First-principles data

Crystal & Space group & System & observed & Theory & Result \\
\hline
pyrochlore Y2Hf2O7 & Fd-3m & -3% biaxial strain in the (001) plane & - & DFT (PBEsol) & calculated bandgap energy 2.86 eV \\
LaYAl$_{2}$O$_{6}$ & Imm2 & - & - & DFT (PBEsol) & formation enthalpy -3.37 eV atom⁻¹ \\
InGaAl2N4 & Cm & +2% biaxial strain in the (001) plane, other dimensions held & - & DFT (PBEsol) & harmonic mean of the directional hole effective masses 0.504 mₑ; strain energy per atom 11.45 meV per atom; mean in-plane normal stress in the tension-positive convention 7.590 GPa \\
ZB InP & - & - & hole mass 0.4 m_e (sphalerite) & r2SCAN meta-GGA & harmonic mean of the directional hole effective masses 0.166 mₑ \\
Hf2S3O & P21 & -2.4% biaxial strain in the (100) plane & - & DFT (PBE) & largest O–ligand distance in the first coordination shell 2.111 Å; ε$_{zz}$ (z normal to the (100) plane) 2.700 % \\
TaOS & Cmmm & - & - & DFT (PBEsol) & electronic density of states near the Fermi level (within about 0.2 eV) 0.510 states/eV per atom \\
HfTiSi2C4 & P3m1 & -1.5% biaxial strain in the (0001) plane & - & DFT (PBE) & calculated lowest direct band-gap energy E$_{dir}$ 1.021 eV \\
rock-salt MgS & Fm$\bar{3}$m & - & volume 17.61 Å³/atom (diffraction) & optB88-vdW & cell volume per atom 18.0 Å³/atom \\